{"formula": "orthorhombic Nb4CN3", "sg": "Fmm2", "xc": "OFR2", "DOS within ~0.4 eV of EF [states/eV per atom]": 0.371, "mixing enthalpy with respect to P-6m2 NbN and P-6m2 NbC [meV atom⁻¹]": -28.12}
{"formula": "monoclinic Si4GeC3", "sg": "Cm", "xc": "HSE06", "DOS within ~0.4 eV of EF [states/eV per atom]": 0.134, "mixing enthalpy with respect to C2/m SiGe and C2/m SiC [meV atom⁻¹]": 120.8}
{"formula": "monoclinic PdTe5", "sg": "P2/m", "xc": "r2SCAN", "DOS within ~0.4 eV of EF [states/eV per atom]": 0.404}
{"formula": "Ca2Co2AgAuGe4", "sg": "C222", "xc": "PBEsol+SOC", "remark": "not the ground state", "DOS within ~0.4 eV of EF [states/eV per atom]": 0.637, "maximum spin magnetic moment on a single atom [Bohr magnetons]": 1.049, "max. abs. orbital moment on a single atom [Bohr magnetons]": 0.100}
{"formula": "rhombohedral MnVZr2", "sg": "R-3m", "xc": "v2-sregTM", "DOS within ~0.4 eV of EF [states/eV per atom]": 1.012, "maximum spin magnetic moment on a single atom [Bohr magnetons]": 1.952}
{"formula": "orthorhombic Al4GaZn3Fe4", "sg": "Imm2", "xc": "EV93", "DOS within ~0.4 eV of EF [states/eV per atom]": 0.822}
{"formula": "rhombohedral Pd4SrO8", "sg": "R-3m", "xc": "rMS-RPBEl", "DOS within ~0.4 eV of EF [states/eV per atom]": 0.775}
{"formula": "HfPt4Se9Te", "sg": "P3m1", "case": "+1.6% biaxial strain in the (0001) plane", "xc": "rVV10", "DOS within ~0.4 eV of EF [states/eV per atom]": 0.304, "strain energy per atom [meV atom⁻¹]": 5.298, "mean biaxial stress (tension positive) [GPa]": 2.171}
{"formula": "monoclinic Zn4YLa3Ca4", "sg": "Cm", "xc": "optB88-vdW", "DOS within ~0.4 eV of EF [states/eV per atom]": 0.969}
{"formula": "hcp Co", "sg": "P63/mmc", "xc": "PBEsol", "DOS within ~0.4 eV of EF [states/eV per atom]": 0.997, "spin polarisation in the vicinity of the Fermi level [%]": -43.14, "maximum spin magnetic moment on a single atom [Bohr magnetons]": 1.619, "experiment": "ordered moment 1.71 μB (powder, for Co)"}
{"formula": "ZnTa3B8", "sg": "P6/mmm", "case": "on the lattice of MgTa3B8", "xc": "rev-vdW-DF2", "DOS within ~0.4 eV of EF [states/eV per atom]": 0.232}
{"formula": "NiAs-type CoS", "xc": "HSE06", "DOS within ~0.4 eV of EF [states/eV per atom]": 0.328, "Γ-point frequency of the computational cell's topmost phonon branch [cm-1]": 400.0}
{"formula": "Y5Zn", "sg": "P4/mmm", "xc": "PBEsol", "DOS within ~0.4 eV of EF [states/eV per atom]": 1.331}
{"formula": "HfVB4", "sg": "Pmmm", "case": "1 + 1 superlattice", "xc": "LDA", "DOS within ~0.4 eV of EF [states/eV per atom]": 0.368}
{"formula": "monoclinic NiB", "sg": "C2/m", "xc": "PBEsol", "DOS within ~0.4 eV of EF [states/eV per atom]": 0.330, "Γ-point frequency of the computational cell's topmost phonon branch [cm-1]": 775.8}
{"formula": "trigonal Al2Mo3Nb3C4", "sg": "P3m1", "xc": "LDA", "DOS within ~0.4 eV of EF [states/eV per atom]": 0.568}
{"formula": "trigonal W3HfS6Te2", "sg": "P3m1", "xc": "HSE06+D3(BJ)", "DOS within ~0.4 eV of EF [states/eV per atom]": 0.113}
{"formula": "tetragonal PdTa", "sg": "P4/nmm", "xc": "WC", "DOS within ~0.4 eV of EF [states/eV per atom]": 0.623}
{"formula": "Sn4GeSe6", "sg": "C2/m", "xc": "HSE06", "DOS within ~0.4 eV of EF [states/eV per atom]": 0.321, "mixing enthalpy with respect to C2/m Sn5Se6 and C2/m Ge5Se6 [meV atom⁻¹]": 3.318}
{"formula": "orthorhombic Sn2Mn2Y", "sg": "Fmmm", "xc": "r2SCAN", "DOS within ~0.4 eV of EF [states/eV per atom]": 0.469, "spin polarisation in the vicinity of the Fermi level [%]": -48.20, "maximum spin magnetic moment on a single atom [Bohr magnetons]": 4.060}
{"formula": "orthorhombic NiCoPd2Ca2P4", "sg": "C222", "xc": "r2SCAN+rVV10", "DOS within ~0.4 eV of EF [states/eV per atom]": 0.441, "spin polarisation in the vicinity of the Fermi level [%]": -16.95, "maximum spin magnetic moment on a single atom [Bohr magnetons]": 1.370, "mixing enthalpy with respect to I-4m2 CaPdNiP2 and I-4m2 CaPdCoP2 [meV atom⁻¹]": 4.438}
{"formula": "BaCaNb2B8", "sg": "Immm", "xc": "HSE06", "DOS within ~0.4 eV of EF [states/eV per atom]": 0.227}
{"formula": "TaTi5C4Si2", "sg": "P3m1", "xc": "SCAN", "DOS within ~0.4 eV of EF [states/eV per atom]": 0.291}
{"formula": "SrZnIn", "sg": "C2/m", "xc": "PBEsol", "DOS within ~0.4 eV of EF [states/eV per atom]": 0.514, "Γ-point frequency of the computational cell's topmost phonon branch [cm-1]": 163.0}
{"formula": "orthorhombic PdPt4Cr", "sg": "Pmmm", "xc": "LDA", "DOS within ~0.4 eV of EF [states/eV per atom]": 1.334, "spin polarisation in the vicinity of the Fermi level [%]": 17.02, "maximum spin magnetic moment on a single atom [Bohr magnetons]": 1.264}
{"formula": "tetragonal AgAuSc", "sg": "P4/mmm", "xc": "optB86b-vdW", "DOS within ~0.4 eV of EF [states/eV per atom]": 0.386}
{"formula": "V2Ru", "sg": "C2/m", "xc": "HSE06", "DOS within ~0.4 eV of EF [states/eV per atom]": 0.544}
{"formula": "trigonal Co9TiTa2", "sg": "P-3m1", "case": "biaxially strained by -1.5% in the (0001) plane", "xc": "mBEEF", "DOS within ~0.4 eV of EF [states/eV per atom]": 0.700}
{"formula": "orthorhombic ZrSe", "sg": "Cmcm", "xc": "rev-vdW-DF2", "DOS within ~0.4 eV of EF [states/eV per atom]": 0.395, "energy difference ΔE with respect to the P-6m2 phase [meV atom⁻¹]": 68.06}
{"formula": "tetragonal Mn2ScSi2", "sg": "I4/mmm", "xc": "LDA", "DOS within ~0.4 eV of EF [states/eV per atom]": 0.756, "spin polarisation in the vicinity of the Fermi level [%]": 17.15, "maximum spin magnetic moment on a single atom [Bohr magnetons]": 1.734}
{"formula": "tetragonal AgTi2ZrN", "sg": "P4/mmm", "xc": "r2SCAN", "DOS within ~0.4 eV of EF [states/eV per atom]": 0.739}
{"formula": "trigonal Mo3TiS2Se6", "sg": "P3m1", "case": "biaxially strained by -1.5% in the (0001) plane", "xc": "LDA", "DOS within ~0.4 eV of EF [states/eV per atom]": 0.172}